First-principles data

With r²SCAN+rVV10, we obtain for CrO(OH) (space group Pmn21) a volumetric mass density of 4.57 g/cm3, a ΔE vs. competing phases of -14 meV/atom and a cohesive energy per atom of 4.93 eV atom⁻¹. Experiment gives CrO(OH) (bracewellite, Pnma) a density of 4.47 g/cm³ (single crystal).
Calculations on 6H-carborundum with r²SCAN+rVV10 yield an effective hole mass m<sub>h</sub>* along the direction of largest mass of 1.28 m_0, a separation ΔE between the top valence band and the next lower band at the hole band edge of 0.00 eV, a minimum CB to CB+1 separation ΔE<sub>min</sub> around the CBM of 0.00 eV, a smallest energy separation to the next band among states near the valence band maximum of 0.00 eV and an n-type Fermi surface complexity factor N<sub>v</sub>*K* of 7.2. In experiments on it, the hole mass is 1 m_e (6H).
Calculations on PtMgNd<sub>2</sub>O<sub>6</sub> (space group P2<sub>1</sub>/c) with r²SCAN yield a r2SCAN full-QHA average linear CTE at 300 K of 7.3 10⁻⁶/K and a degree of cancellation of the positive thermal expansivity contribution by negative-γ phonon modes at T = 300 K (r2SCAN meta-GGA) of 0.0 %.
With r²SCAN, we obtain for Zr<sub>3</sub>I<sub>4</sub>Br<sub>2</sub> (space group Cm) an electron effective mass in the lightest direction of 0.51 m_0, an electron effective mass in the heaviest direction of 1.01 m_0, a DOS effective mass of electrons m<sub>de</sub> of 0.89 m_0, a vertical energy gap from the conduction band edge to the next band up of 0.15 eV, a minimum CB to CB+1 separation ΔE<sub>min</sub> around the CBM of 0.14 eV and a minimum eigenvalue of the hole effective-mass tensor of 0.43 m_0.
With isotropic Eliashberg theory in PBEsol, we obtain for CdIn3Sb4 (space group P-43m) an isotropic Eliashberg T<sub>c</sub> of 0.0 K.
With HSE, we obtain for K2TaSbO6 (space group R3) a computed bandgap of 4.43 eV.
With r²SCAN+D4, averaged at 300 K, we obtain for PtGeTe (space group Pca2<sub>1</sub>) an average effective mass of holes of 0.23 m_0.
With r²SCAN+rVV10, we obtain for K2Na(BF4)3 (space group P-3c1) a volumetric mass density of 2.39 g/cm3, a ΔE vs. competing phases of 40 meV/atom and a cohesive energy per atom of 5.03 eV atom⁻¹.
Calculations on NbSr<sub>3</sub>LiN<sub>4</sub> (space group Pnna) with HSE yield a computed minimum vertical gap between the valence and conduction bands of 2.93 eV.
Calculations on AlAgSr (space group P2<sub>1</sub>3) with r²SCAN yield a formation energy from the elements of -0.24 eV atom⁻¹.
With r²SCAN, we obtain for ScGeTe3 (space group R-3) (remark: or more) an electron effective mass in the heaviest direction of 50 m_0.
With GGA-PBEsol, we obtain for AlPt<sub>2</sub>Ca<sub>2</sub> (space group Immm) an e-ph-limited resistivity at 300 K, minimised over current direction of 6.91 μΩ-cm, an electrical resistivity anisotropy ratio (max/min) of 3.69, a ρ<sub>ph</sub>(77 K) from Ziman's resistivity formula of 2.17 μΩ-cm, a temperature coefficient of the phonon-limited resistivity at 300 K of 0.36 % per K, a τ<sub>Drude</sub>(300 K) of 17.6 fs and a Drude plasma frequency ω<sub>p</sub> from PBEsol of 4.64 eV.
With phonons alone in r²SCAN, at 300 K, we obtain for zirconium silicon telluride (ZrSiTe) (space group P4/nmm) a mean free path of conduction electrons at 300 K with the r2SCAN meta-GGA of 15.1 nm.
With HSE, we obtain for Ti<sub>2</sub>PbSrO<sub>6</sub> (space group Pmc2<sub>1</sub>) a computed bandgap of 3.58 eV. Experiment gives Pb0.5Sr0.5TiO3 (alloy) an optical gap of 3.55 eV (film).
Calculations on Ga<sub>3</sub>Ti<sub>2</sub> (space group P4/m) with r²SCAN yield a mean atomic volume of 15.5 Å3/atom. When Ga3Ti2 (P4/m) is measured, the volume is 15.84 Å³/atom (diffraction).
Calculations on Pt<sub>8</sub>La<sub>3</sub> (space group P-4m2) with r²SCAN yield a formation energy from the elements of -1.06 eV atom⁻¹.